WTiO4(100) surface (I-4m2, #119), 7.9 Å film | PBEsol+U | work function φ 3.9 eV
L12 TiNi3(111) surface, 8.2 Å film | DFT-r2SCAN (remark: doubtful) | mean density of states in a window of roughly ±0.2 eV centred on E_F 0.917 states/eV per atom
CO2 (P6222) | GW (G0W0 from PBEsol) | calculated band gap E_g 9.3 eV
WGeSi (I4mm, #107), Al_{Ge}, 1 in 9 | AM05 | mean density of states in a window of roughly ±0.4 eV centred on E_F 0.216 states/eV per atom
rutile SnO2 (P42/mnm, #136), N_{O}, under +2% of biaxial strain in the (001) plane, 1 in 16 | DFT-PBEsol | substitution energy 4.5 eV
ordered Ga0.25Al0.75N (Pm, #6) | DFT-PBEsol | calculated widest DOS gap near the Fermi level E_F 3.497 eV | calculated E_gap (HOMO-LUMO) 3.497 eV [expt.: Ga0.25Al0.75N (alloy, wurtzite, P63mc): band gap = 5.25 eV (film, 300 K, deep-UV photoluminescence)]
BaSnF4 (P4/nmm), sheet, 1 layer | rev-vdW-DF2 | calculated band gap E_g 4.0 eV
CaAlBSnO6 (R3, #146) | DFT-PBE (remark: doubtful: it includes the strain energy of another functional's geometry) | ΔE_mix vs. R-3 CaB2SnO6 and R-3 CaAl2SnO6 158.1 meV per atom